Simulation summary

RbScS2 in R-3m by PBEsol → min. optical phonon freq. at Γ (imag. as negative) 87.92 1/cm, average κL at 300 K 4.573 W/m-K, 300 K lattice thermal conductivity (LTC) transverse to the c axis 5.053 W/m-K, lattice thermal conductivity in the c direction at 300 K 3.613 W/m-K, orientation-averaged phonon thermal conductivity at 300 K for isotopically pure material 4.604 W/m-K
FrBiF6 in R-3 by r²SCAN+SOC (remark: doubtful) → hole conductivity effective mass (directional harmonic mean) 3.175 mₑ
Al4P2AsSb in Amm2, +1.5% biaxial strain in the (001) plane, other dimensions held by HSE06 → calculated VBM–CBM gap 1.24 eV
NiTiZrSi3 in Amm2 by PET-OMat-S (machine-learned potential) → enthalpy of formation -0.54 eV per atom
magnesium cyanamide in R-3m, -1% biaxial strain in the (11-20) plane by PET-MAD-S 1.6 (machine-learned potential) → V/N 10.7 Å3/atom
GaInTe2S in Cm by PBEsol+D3(BJ) (remark: doubtful: it includes the strain energy of another functional's geometry) → mixing enthalpy with respect to Cmc21 InGaS3 and Cmc21 InGaTe3 49.82 meV/atom
SnMnNa2S4 in I-4, +3% biaxial strain in the (001) plane by PBEsol+DMFT → calculated VBM–CBM gap 2.16 eV; vs expt.: unstrained NaSn0.5Mn0.5S2 (alloy, trigonal, R-3m): band gap = 0.7 eV
ordered Rb0.5Cs0.5YS2 in P-6m2 by PBEsol → calculated smallest direct gap 2.734 eV
SnCdPb2Te4 in P4mm, -1.6% biaxial strain in the (110) plane by PET-OMAD-S (machine-learned potential) → E_strain 6.383 meV/atom, mean in-plane stress σ∥ (positive = tensile) -2.144 GPa
full-Heusler SnNi2Ti by r2SCAN → length of lattice vector a 6.067 Å, mass density 8.448 g/cm³, mean nearest-neighbor separation 2.627 Å; vs expt.: a = 6.095 Å (full-Heusler cubic, powder), density = 8.35 g/cm³ (AlCu2Mn type, powder, X-ray density)
GeSi5 in Imm2, +1% uniaxial strain along [001] by r2SCAN → E_strain 0.834 meV/atom, uniaxial stress σ (positive in tension) 1.338 GPa
MoTaC2 in P63/mmc, on the lattice of MoVC2 by PBEsol → electrical resistivity at 300 K 20.9 μΩ-cm